Cd2Os2O7 in Fd-3m by HSE06 hybrid DFT → calculated band gap 1.6 eV [measured: band gap = 0.08 eV (pyrochlore, resistivity)]
Lu3CuO5 in P21/m by r2SCAN meta-GGA → density 8.64 g/cm³, energy above competing phases 104 meV/atom, cohesive energy 6.65 eV/atom